DFT results

PBEsol+DMFT gives Ni5VAs (P4/mmm, No. 123) a computed E_gap of 0.0 eV. GLLB-SC predicts that PCl2 (P-1, No. 2) has an average electron effective mass of 1.39 m0. r2SCANh predicts that SnPtS4 (P-4m2) (+3% uniaxial strain along [001], other dimensions held) has a computed min. direct gap of 2.387 eV. SevenNet-l3i5 (machine-learned potential) predicts that A15 AlV3 has a V/N of 14 Å³ per atom. mTASK gives Al4Ga3InP8 (R3m, No. 160) a computed min. direct gap of 2.495 eV. DFT-PBEsol gives CSe2 (P4_2/mnm, No. 136) (at 3 GPa, initial structure P41212) (remark: doubtful: it includes the strain energy of another functional's geometry) an enthalpy difference with respect to the P42/mnm structure of 0.34 meV atom⁻¹. SG4 gives Li2IrAl (I4/mmm, No. 139) (using the MgIrLi2 cell parameters) (remark: doubtful) an average DOS within approximately ±0.2 eV of the Fermi level of 0.393 states/eV per atom and an average vF of 6.498 10⁵ m/s. mBEEF gives cubic VBaO3 a net spin moment of 0.2 μB per atom. DFT-PBEsol predicts that Al4IrRh3 (P4/mmm, No. 123) has a ΔEf of -1.1 eV atom⁻¹. PET-OMAD-S+D3(BJ) (machine-learned potential) gives Al2GaIn2BAs6 (P1, No. 1) (P1 chemical order, 60% hetero-pairs) a bulk modulus B0 of 71 GPa. DFT-r2SCAN gives AlSb (Pa-3, No. 205) a V/N of 27 Å³ per atom. Measurements on AlSb (F-43m) find a volume of 28.86 Å³/atom (diffraction). HISS predicts that NbMnCdZnO6 (P1, No. 1) (AFM, alternating (100) planes) has a V/N of 11 Å³ per atom. DFT-HSE06 predicts that Hf4CP (I4_1md, No. 109) has a computed E_gap of 0.0 eV. vdW-DF-cx predicts that 1T''-VTe2 (C2/m) (-1% biaxial strain in the (010) plane) has an average DOS within approximately ±0.2 eV of the Fermi level of 0.560 states/eV per atom. PET-OMAD-S (machine-learned potential) gives beta-Bi2O3 (+0.5% isotropic strain within the (001) plane) a V/N of 17 Å³ per atom. Measurements on unstrained Bi2O3 (P-421c) find a volume of 16.88 Å³/atom (diffraction). DFT-PBEsol gives Ga3PAsSb (P3m1, No. 156) (uniaxially strained by -1% along [0001]) a strain energy per atom of 0.991 meV atom⁻¹ and a uniaxial tensile stress (negative in compression) of -1.238 GPa. LAK predicts that Zn3SbI3 (Pm, No. 6) (remark: doubtful: it includes the strain energy of another functional's geometry) has a ΔEf of -0.7 eV atom⁻¹. mBEEF gives Pb2MgSbBi (Cmc21) (remark: doubtful: it includes the strain energy of another functional's geometry) a ΔEf of -0.1 eV atom⁻¹. DFT-PBEsol predicts that Ni2Co2Fe3Mn (Amm2, No. 38) (remark: doubtful) has a largest Fe–ligand distance in the first coordination shell of 2.496 Å. r2SCANh gives Au2NaRb3As2 (Pm, No. 6) a computed E_gap of 1.5 eV. WC gives Pd3Mg (Pmmn, No. 59) (pressure: 12 GPa) an average DOS within approximately ±0.2 eV of the Fermi level of 0.672 states/eV per atom. rev-vdW-DF2 predicts that Mo3TaSe6Te2 (Cm, No. 8) (uniaxially strained by -2% along [100]) has an average DOS within approximately ±0.4 eV of the Fermi level of 0.357 states/eV per atom. rev-vdW-DF2 predicts that SiI4 (I-43m) has an optical transition energy (median) of 5.904 eV. DFT-HSE06 gives a sheet of ScSbSe3 (+1.6% biaxial strain in its plane) a computed E_gap of 1.5 eV. DFT-r2SCAN gives rock-salt LaS (Fm-3m, No. 225) (using the ThS cell parameters) an isotropic Poisson ratio (VRH) of 0.324, a longitudinal wave speed cL in a polycrystal of 5.536 km s⁻¹, a transverse wave speed cT in a polycrystalline solid of 2.826 km s⁻¹ and an elastic Debye temperature θD of 329.3 K. Experiment gives unstrained LaS (Fm-3m) a Debye temperature of 276 K (calorimetric, low-temperature specific heat). MACE-MPA-0 (machine-learned potential) gives Ba4PtSI2 (P2/m) a lowest zone-centre optic mode frequency (negative when imaginary) of 40.44 cm⁻¹. DFT-HSE06 gives ZnCa2O3 (P-3m1, No. 164) a computed E_gap of 4.7 eV. PET-MAD-S 1.6 (machine-learned potential) predicts that CdLi5 (P-62m) has a second-order elastic constant C44 of 8.22 GPa, an isotropic Poisson ratio (VRH) of 0.265, a longitudinal wave speed cL in a polycrystal of 3.930 km s⁻¹, a transverse wave speed cT in a polycrystalline solid of 2.222 km s⁻¹ and an elastic Debye temperature θD of 278.1 K. DFT-PBEsol predicts that Pd6FeSb (P4/mmm, No. 123) (-1.5% isotropic strain within the (001) plane) has a strain perpendicular to the (001) plane of 1.964 %. GLLB-SC gives SrKCO3F (P-6m2, No. 187) (-1% isotropic strain within the (0001) plane) a computed min. direct gap of 8.817 eV. Measurements on unstrained SrKCO3F (P-6m2) find an optical gap of 6.36 eV (single crystal, UV transmission cut-off wavelength). LDA+SOC gives Ni9Co2Mn (P4/mmm, No. 123) a net spin moment of 1.0 μB per atom. Stillinger-Weber (force field) gives β-HgS (F-43m) (-2.4% uniaxial strain along [111]) a V/N of 25 Å³ per atom. When unstrained HgS (F-43m) is measured, the volume is 25.05 Å³/atom (diffraction).